Simulation summary

In the lab, SnO2 (P42/mnm) shows a volume of 11.92 Å³/atom (diffraction). DFT (PBE) gives SnO2 in C2221 a V/N of 23.5 Å^3/atom.
r2SCAN meta-GGA gives InGa$_{5}$N$_{6}$ in Cm, No. 8 (ε_[001] = +3%, uniaxial) a lattice constant a of 16.83 Å, a lattice constant b of 3.224 Å, a c lattice constant of 5.438 Å, a ρ$_{calc}$ of 6.161 g cm⁻³, a mean NN distance of 1.969 Å and a distance from nitrogen to the closest atom in its first coordination shell of 1.918 Å.
HSE06@PBE predicts that ordered Ga$_{0.5}$Al$_{0.5}$N in R3m, No. 160 has a calculated E$_{g}$ of 4.03 eV.
LAK gives FePdAgIn in F-43m a total magnetic moment per atom of 0.82 μB/atom.
DFT (PBE) gives ordered Si$_{1.5}$Ge$_{1.5}$N$_{4}$ in Pm, No. 6 ([100], [010] shear strain component = +1.5%) a mean NN distance of 1.771 Å, a distance from germanium to the closest atom in its first coordination shell of 1.823 Å and a d$_{max}$ from Ge to its first coordination shell of 1.870 Å.
r2SCAN meta-GGA gives BaAg$_{2}$ZrTe$_{4}$ in Cmm2, No. 35 an aggregate shear-wave velocity V$_{S}$ of 1.330 km s⁻¹ and an elastic-constant Debye temperature T$_{D}$ of 134.9 K.
PBE+rVV10L gives ordered Si$_{0.75}$Ge$_{0.25}$O$_{2}$ in C2/m, No. 12 a V/N of 8.4 Å^3/atom.
DFT (PBEsol) predicts that antifluorite dirubidium telluride has a static dielectric constant κ of 6.0.
As measured, ZnSe0.5Te0.5 (alloy, F-43m) has a band gap of 2.12 eV. GW (G0W0 from PBE) predicts that Zn2SeTe in R3m has a calculated E$_{g}$ of 1.28 eV.
DFT (PBE) predicts that ordered Hf$_{0.25}$Ti$_{0.75}$O$_{2}$ in Immm, No. 71 (+2% axial strain along [010] at fixed cross-section) has a calculated minimum direct band gap of 2.060 eV.
Experimentally, unstrained SrTe (Fm-3m) has a smallest direct gap of 3.6 eV (optical spectroscopy). SCAN predicts that rock-salt strontium monotelluride (-1.5% isotropic strain within the (001) plane) has a calculated minimum direct band gap of 2.797 eV.
DFT (PBE) predicts that NiCu$_{3}$ in Pm-3m, No. 221 has a density of states within about 0.2 eV of the Fermi energy of 0.563 states/eV per atom and a mean Fermi velocity ⟨v$_{F}$⟩ of 4.159 10⁵ m/s.
Measurements on SiO2 (amorphous) find an electron mass of 0.5 m_e (film, tunnelling effective mass, thermally grown thin oxide, Fowler-Nordheim tunnelling). r2SCAN meta-GGA gives silicon(IV) oxide in Pccn, No. 56 (+1% isotropic strain within the (100) plane) an electron effective mass of 0.52 m0.
r2SCAN meta-GGA gives a sheet of Zr$_{2}$P$_{2}$ClBr (in-plane ε$_{xx}$ = ε$_{yy}$ = +1%) (remark: doubtful) a CBM depth below vacuum of 3.93 eV.
DFT (PBE) gives europous carbonate in R3m, No. 160 a ρ$_{calc}$ of 5.328 g cm⁻³, a mean NN distance of 1.551 Å, a lattice constant a of 5.147 Å, a c lattice constant of 8.640 Å and a ⟨d⟩ from the Eu site to its 9 NNs of 2.684 Å.
DFT-LDA gives ordered TiS$_{1.75}$Te$_{0.25}$ in Pm, No. 6 (+2% (001) biaxial strain, out-of-plane dimension fixed) (remark: doubtful) a density of states within about 0.4 eV of the Fermi energy of 0.517 states/eV per atom.
DFT (PBEsol) predicts that ordered Mg$_{0.5}$Zn$_{0.5}$O in Pmm2, No. 25 has a V/N of 11.9 Å^3/atom.
LAK gives ordered Sn$_{0.2}$Si$_{0.8}$C in R3m, No. 160 ([1-100], [0001] shear strain component = +4.5%) an orientationally averaged effective hole mass (harmonic average) of 0.630 m0.
DFT (PBEsol) gives In$_{2}$AlP$_{2}$As in Imm2, No. 44 (remark: doubtful) an average ε$_{∞}$ of 10.89 and a mean long-wavelength refractive index of 3.300.
PET-OMat-S (machine-learned potential) gives ZrGeN2 in R-3m a formation energy from the elements of -0.59 eV per atom.
When GeO2 (phase not stated) is measured, the formation enthalpy is -580 kJ/mol (298 K). DFT (PBE) gives germanium(IV) oxide in I-4m2, No. 119 a formation energy from the elements of -1.60 eV per atom.
DFT (PBE) predicts that MgPbO3 in R3c has a C33 of 177.6 GPa, a C44 of 63.80 GPa, a Poisson's ratio ν$_{H}$ in the Hill approximation of 0.268, a speed of sound (longitudinal, polycrystalline) of 5.248 km s⁻¹, an aggregate shear-wave velocity V$_{S}$ of 2.955 km s⁻¹ and an elastic-constant Debye temperature T$_{D}$ of 421.2 K.
Experiment gives unstrained Ti4AlN3 (P63/mmc) a volume of 11.33 Å³/atom (diffraction). GFN1-xTB (tight binding) gives Ti$_{4}$AlN$_{3}$ in P6$_{3}$/mmc, No. 194 (ε_[0001] = -3%, uniaxial) a V/N of 10.1 Å^3/atom.
DFT (PBEsol) gives NbSi6C5Ge2 in R3m a V/N of 13.2 Å^3/atom.
DFT (PBEsol) gives tetragonal Ruddlesden-Popper Sr3Hf2O7 in I4/mmm (at 4.5 GPa) an orientationally averaged effective hole mass (harmonic average) of 1.330 m0.
PET-OMat-S+D3(BJ) (machine-learned potential) predicts that a sheet of Mg$_{2}$H$_{2}$O$_{3}$ (in-plane ε$_{xx}$ = ε$_{yy}$ = +0.75%) (remark: without LO-TO splitting) has a highest-frequency Γ mode without LO–TO splitting of 3848 1/cm.
SCAN predicts that Ba2CaMoO6 in Fm-3m (-1.5% biaxial strain in the (001) plane) has a calculated minimum direct band gap of 2.575 eV.
Measurements on CdTe (F-43m) find an electron mass of 0.11 m_e (298 K). PBE+SOC predicts that hexagonal cadmium(II) telluride has an electron effective mass of 0.05 m0.
As measured, BaB6 (Pm-3m) has a = 4.28 Å (CaB6 type, X-ray diffraction) and a density of 4.35 g/cm³ (theoretical density). DFT (PBEsol) gives barium boride in Pm-3m, No. 221 a lattice constant a of 4.253 Å, a ρ$_{calc}$ of 4.366 g cm⁻³ and a mean NN distance of 1.940 Å.
optB88-vdW gives CdZnH$_{2}$F$_{2}$ in Cmmm, No. 65 (at p = 5 GPa) a calculated E$_{g}$ of 1.02 eV.
MACE-MPA-0 (machine-learned potential) predicts that IrPtCu$_{6}$ in P-6m2, No. 187 has a bulk modulus B$_{0}$ of 161 GPa.
BLYP gives IrCu in P-1 (remark: doubtful: it includes the strain energy of another functional's geometry) a formation energy from the elements of 0.41 eV per atom.